PBEsol+SOC predicts that TiVC2 (titanium vanadium carbide) (#166) has a density of states within about 0.2 eV of the Fermi level of 0.409 states/eV per atom and a mean Fermi velocity of 4.177 10⁵ m/s.
GGA-PBEsol predicts that ordered Sn0.5Ge0.5 (#119) (+3.6% [110] uniaxial strain, lateral dimensions fixed) has a density of states within about 0.2 eV of the Fermi level of 0.456 states/eV per atom, a mean Fermi velocity of 12.36 10⁵ m/s and a uniaxial stress, positive in tension of 3.962 GPa.
PW91 predicts that Pt2Si3 (P-3m1) (remark: doubtful: it includes the strain energy of another functional's geometry) has a formation energy of -0.3 eV/atom.
GGA-PBEsol gives Ge3Si3N8 (Imm2) (-1% biaxial strain in the (001) plane) a volume of 9 Å³/atom.
Measurements on unstrained CdTe (F-43m) find a highest zone-centre phonon of 141 cm⁻¹ (Raman scattering). PET-OMat-S+D3(BJ) (machine-learned potential) predicts that wurtzite CdTe (#186) (+1% strain applied along the [1-100] axis) (remark: without LO-TO splitting) has a highest zone-center phonon of 147 cm-1.
SCAN predicts that PbCdSe2 (P4/mmm) (at 1.5 GPa) has a density of states within about 0.2 eV of the Fermi level of 0.131 states/eV per atom.
GGA-PBEsol gives ordered Mg0.5Cd0.5 (#227) a density of states within about 0.2 eV of the Fermi level of 0.371 states/eV per atom and a mean Fermi velocity of 12.26 10⁵ m/s.
GGA-PBE predicts that ordered Hg0.375Zn0.625Se (#6) (ε_biax = +1% in the (001) plane) has a calculated band gap of 0.0 eV.